DFT results

hexagonal Ga3PAs2 in P63mc
functional: PET-MAD-S 1.6+D3(BJ) (machine-learned potential)
cell volume per atom: 21.6 A^3/atom

α-Ta5Si3 in I4/mcm
functional: r2SCAN+rVV10
remark: doubtful: it includes the strain energy of another functional's geometry
enthalpy of formation: -0.67 eV atom⁻¹
experiment: formation enthalpy = -76 kcal/mol (298 K)

hexagonal MnNbSi in P-62m, -3% biaxial strain parallel to (0001)
functional: PET-OMat-S (machine-learned potential)
cell volume per atom: 13.7 A^3/atom
experiment: unstrained MnNbSi (P-62m): volume = 14.07 Å³/atom (diffraction)

tetragonal Cu3Ba2LuO6 in P4/mmm, -1% biaxial strain parallel to (110)
functional: DFT (PBEsol)
near-Fermi-level density of states (DOS, window half-width ≈ 0.4 eV): 0.360 states/eV per atom
ΔE vs. the undeformed cell: 1.616 meV per atom
average of the two in-plane principal stresses (tension taken as positive): -1.974 GPa

marcasite FeS2 in Pnnm, -1.5% biaxial strain in the (001) plane
functional: DFT (PBE)
a-axis length: 4.369 angstrom
b-axis lattice constant: 5.330 angstrom
c-axis lattice parameter: 3.417 angstrom
density: 5.008 g/cm3
nearest-neighbor distance averaged over all atoms: 2.198 angstrom
shortest center-to-vertex distance in the S coordination polyhedron: 2.198 angstrom
experiment: FeS2 (marcasite, Pnnm): a = 4.447, b = 5.429, c = 3.385 Å (single crystal, 160 K, Pnnm setting, single-crystal X-ray diffraction, on the paper's own axes); unstrained FeS2 (marcasite, Pnnm): density = 4.89 g/cm³

trigonal CaH12O6Br2 in P321
functional: DFT-LDA
CBM effective mass: 0.39 m_0

rhombohedral TiSiC2 in R3m, -1% biaxial strain parallel to (0001)
functional: DFT (PBEsol)
remark: doubtful
CBM effective mass: 0.79 m_0

orthorhombic Ti2N2O in Cmc21
functional: DFT (PBEsol)
cell volume per atom: 16.2 A^3/atom